{"formula": "ordered Sn₀.₅Ge₀.₅", "sg": "R-3m", "xc": "PBE", "V/N [A^3/atom]": 30}
{"formula": "Zn2SeS", "sg": "P3m1", "case": "4 + 4 superlattice", "xc": "PET-OMat-S (machine-learned potential)", "V/N [A^3/atom]": 22}
{"formula": "SnGe₃S₂Te₂", "sg": "Pm", "xc": "LDA", "V/N [A^3/atom]": 24}
{"formula": "tungstia", "sg": "P4/nmm", "xc": "SevenNet-0 (machine-learned potential)", "V/N [A^3/atom]": 14, "measured": "volume 13.83 Å³/atom (diffraction)"}
{"formula": "Ti₄P₂IBr", "sg": "P-6m2", "case": "SL with (m, n) = (1, 1)", "xc": "PET-OMat-S (machine-learned potential)", "V/N [A^3/atom]": 18}
{"formula": "Ti2SSe2Te", "sg": "Pm", "xc": "r²SCAN+D3(BJ)", "V/N [A^3/atom]": 23}
{"formula": "Hg₄Se₂TeS", "sg": "P3m1", "case": "SL with (m, n) = (2, 2)", "xc": "Stillinger-Weber (force field)", "V/N [A^3/atom]": 29}
{"formula": "InBN2", "sg": "P3m1", "xc": "PW91", "V/N [A^3/atom]": 11}
{"formula": "titanium monoaluminide", "sg": "P4/nmm", "case": "SL with (m, n) = (2, 2)", "xc": "PET-OMAD-S (machine-learned potential)", "V/N [A^3/atom]": 16}
{"formula": "Mg₂Zn₂SSeTe₂", "sg": "P4mm", "case": "SL with (m, n) = (1, 1)", "xc": "PBE", "V/N [A^3/atom]": 23}
{"formula": "InGaB₂P₂Sb₂", "sg": "P3m1", "case": "SL with (m, n) = (3, 3)", "xc": "LDA", "V/N [A^3/atom]": 20}
{"formula": "AlGaP2O8", "sg": "C2", "case": "2 + 2 superlattice", "xc": "LDA", "V/N [A^3/atom]": 14}
{"formula": "Cr", "sg": "Im-3m", "xc": "MEAM (force field)", "V/N [A^3/atom]": 12, "measured": "volume 11.99 Å³/atom (diffraction)"}
{"formula": "RuCoNi", "sg": "P3m1", "xc": "MACE-MPA-0 (machine-learned potential)", "V/N [A^3/atom]": 12}
{"formula": "PtPdSi", "sg": "I-4m2", "xc": "MACE-MPA-0 (machine-learned potential)", "remark": "doubtful", "V/N [A^3/atom]": 16}
{"formula": "PdCuSn₂", "sg": "Pmma", "xc": "PET-MAD-S 1.6 (machine-learned potential)", "V/N [A^3/atom]": 20}
{"formula": "Cs₂Na₂TeS", "sg": "P4mm", "case": "SL with (m, n) = (1, 1)", "xc": "rSCAN", "V/N [A^3/atom]": 35}
{"formula": "rutile titanium(IV) oxide", "xc": "rigid-ion Morse (force field)", "V/N [A^3/atom]": 10, "measured": "volume 10.40 Å³/atom (diffraction)"}
{"formula": "VMoN₂", "sg": "P-3m1", "xc": "PBE", "V/N [A^3/atom]": 9}
{"formula": "MnFeNi", "sg": "I4mm", "xc": "PBE", "remark": "not the ground state", "V/N [A^3/atom]": 11}
{"formula": "TaWN", "sg": "R3m", "case": "SL with (m, n) = (1, 1)", "xc": "r²SCAN+rVV10", "V/N [A^3/atom]": 13}
{"formula": "ScInO3", "sg": "P-3m1", "case": "2 + 2 superlattice", "xc": "PBEsol", "V/N [A^3/atom]": 12}
{"formula": "WSiC2", "sg": "I-42d", "xc": "PBEsol", "V/N [A^3/atom]": 12}
{"formula": "Pt₃SnPbTeS", "sg": "R3m", "case": "SL with (m, n) = (1, 1)", "xc": "PBEsol", "remark": "doubtful: it relaxed to a cell whose proportions differ from the given one's by over 8%", "V/N [A^3/atom]": 21}